First-principles data

At the SevenNet-0 (machine-learned potential) level, CoAl5 in P-62m (remark: without LO-TO splitting) shows a top zone-centre optical mode of 336 cm^-1.
According to DFT (r2SCAN), PbGa₂Se₂Te₂ in Cccm (remark: without LO-TO splitting) has a top zone-centre optical mode of 263 cm^-1.
At the SevenNet-0+D3(BJ) (machine-learned potential) level, SrLi₂Se₂ in I4₁/amd (remark: without LO-TO splitting) shows a top zone-centre optical mode of 494 cm^-1.
According to DFT (PBEsol), MgCdS₂ in P3m1 (with the lattice vectors of MgZnS₂) (remark: without LO-TO splitting) has a top zone-centre optical mode of 412 cm^-1.
According to DFT (PBEsol), zirconium diselenide (ZrSe₂) in Pca2₁ (remark: without LO-TO splitting) has a top zone-centre optical mode of 245 cm^-1.
At the PET-OMat-S (machine-learned potential) level, SnCo₂SeS₂ in C2/m (remark: without LO-TO splitting) shows a top zone-centre optical mode of 337 cm^-1.
At the SevenNet-0 (machine-learned potential) level, ZrCoNiCu in Pmmm (remark: without LO-TO splitting) shows a top zone-centre optical mode of 200 cm^-1.
At the PET-MAD-S 1.6 (machine-learned potential) level, Ru2As3Bi in Pm (remark: without LO-TO splitting) shows a top zone-centre optical mode of 321 cm^-1.
According to PET-OMat-S (machine-learned potential), YCuC in P4₂/mmc (remark: without LO-TO splitting) has a top zone-centre optical mode of 725 cm^-1.
At the PET-MAD-S 1.6 (machine-learned potential) level, Zr2Au2Al3Ga in Fmmm (remark: without LO-TO splitting) shows a top zone-centre optical mode of 340 cm^-1.
At the DFT (PBEsol) level, Na2FeC5N6H4O3 in Pnnm (-3% biaxial strain in the (001) plane) (remark: without LO-TO splitting) shows a top zone-centre optical mode of 3662 cm^-1. In experiments on unstrained Na2FeC5N6H4O3 (Pnnm), the highest zone-centre phonon is 3630 cm⁻¹ (FTIR).
According to r2SCAN+D3(BJ), C₁₀H₁₀Cl₄N₂Pt in C2/m (at p = 3 GPa) (remark: without LO-TO splitting) has a top zone-centre optical mode of 3266 cm^-1.
According to DFT (PBEsol), MnCu₃ in Pm3̄m (remark: not the ground state; without LO-TO splitting) has a top zone-centre optical mode of 252 cm^-1.
At the r2SCAN+D3(BJ) level, C₄H₆O₂Te₂ in P1̄ (remark: without LO-TO splitting) shows a top zone-centre optical mode of 3154 cm^-1.
At the MACE-MPA-0 (machine-learned potential) level, TiMoPdSi₃ in Amm2 (remark: without LO-TO splitting) shows a top zone-centre optical mode of 307 cm^-1.
At the r2SCAN+D3(BJ) level, C₄H₆Cl₁₀Si₄ in P1̄ (at p = 8 GPa) (remark: without LO-TO splitting) shows a top zone-centre optical mode of 3134 cm^-1.